{"compound": "SrZrIr2Al intermetallic", "space_group": "I-4m2, #119", "method": "r2SCAN", "interband ε2 at 3 eV": 11, "interband ε2 at 5 eV": 9.1}
{"compound": "La3Au2In3 intermetallic", "space_group": "P-62m, #189", "method": "r2SCAN", "D(EF) with spin-orbit interaction [per eV per atom]": 0.60}
{"compound": "GdNi4Si", "space_group": "Cmmm", "method": "r2SCAN", "saturation magnetization [T]": 1.03, "spin polarization at the Fermi level [%]": 4, "experiment": "saturation moment per atom 1.2 μB (powder, 5 K, magnetisation in 50 kOe)"}
{"compound": "Sr2PdAg3Ga4", "space_group": "P-4m2", "method": "r2SCAN", "formation energy per atom [eV per atom]": -0.41}